DFT results

GGA-PBE predicts that A15 V3Ga in Pm-3n has a formation energy of -0.17 eV per atom.

PBE+D3(BJ) gives hexagonal SbNbP2Cl2 in P-6m2 a formation energy of -0.09 eV per atom.

GGA-PBEsol predicts that orthorhombic Cd3PBi in Cmme has a formation energy of 0.14 eV per atom.

PET-OMat-S (machine-learned potential) predicts that orthorhombic NiPdRuSi6 in Imm2 has a formation energy of -0.32 eV per atom.

GGA-PBEsol gives Bi2CoAlO6 in R3 a formation energy of -1.66 eV per atom.

PET-MAD-S 1.6 (machine-learned potential) gives ZrSi5C2Ge4 in Pm a formation energy of 0.15 eV per atom.

rev-vdW-DF2 gives hexagonal CoTe2 (cobalt ditelluride) in P6_3/mmc a formation energy of -0.07 eV per atom. In the lab, CoTe2 (Pnnm) shows a formation enthalpy of -19.5 kcal/mol (measured at 603-723 K, corrected to 298 K with estimated heat capacity change, emf cell).

optB88-vdW predicts that orthorhombic Ti5NbHf2Si8 in Pmm2 (remark: doubtful: it includes the strain energy of another functional's geometry) has a formation energy of -0.41 eV per atom.

MS2 predicts that tetragonal ordered Hf0.5Zr0.5N in P4/mmm (remark: doubtful: it includes the strain energy of another functional's geometry) has a formation energy of -1.83 eV per atom.

GGA-PBE gives orthorhombic ordered Zr0.5Ti0.5GeSe4 in Immm a formation energy of -0.51 eV per atom.

GGA-PBE predicts that monoclinic ordered Ba0.5Ca0.5Cd2Sb2 in P2/m has a formation energy of -0.51 eV per atom.

r²SCAN gives trigonal ordered Hf0.5Ti0.5S0.5Se1.5 in P3m1 (remark: doubtful: it includes the strain energy of another functional's geometry) a formation energy of -1.43 eV per atom.

r2SCAN+rVV10 predicts that tetragonal SnCuO2 in P4mm (remark: doubtful: it includes the strain energy of another functional's geometry) has a formation energy of -0.99 eV per atom.

PET-OMat-S (machine-learned potential) gives CdMgSSe in P3m1 a formation energy of -0.98 eV per atom.

GGA-PBEsol gives Pd2CoNiGe2 in P-6m2 a formation energy of -0.34 eV per atom.

MACE-MPA-0+D3(BJ) (machine-learned potential) predicts that tetragonal In2AuLiSe4 in I-4 has a formation energy of -0.57 eV per atom.

GGA-PBE gives Sc4YN5 in I4/mmm a formation energy of -1.90 eV per atom.

GGA-PBEsol gives rhombohedral NiMoV2Si2 in R3m a formation energy of -0.15 eV per atom.

GGA-PBEsol predicts that PtGe in I-4m2 has a formation energy of -0.09 eV per atom. Measurements on PtGe (Pnma) find a formation enthalpy of -91 kJ/mol (by direct synthesis calorimetry).

r²SCAN gives monoclinic sodium hexafluoroscandate a formation energy of -3.51 eV per atom.

GGA-PBEsol predicts that rhombohedral silver tantalate in R3c has a formation energy of -2.05 eV per atom.

GGA-PBE gives MgZnGaAl3O8 in R3m (remark: doubtful: it includes the strain energy of another functional's geometry) a formation energy of -2.68 eV per atom.

RPBE gives rhombohedral Cu5Nb in R-3c (remark: doubtful: it includes the strain energy of another functional's geometry) a formation energy of 0.18 eV per atom.

PBE+D3 gives tetragonal MgCu2La2 in P4/mbm a formation energy of -0.13 eV per atom.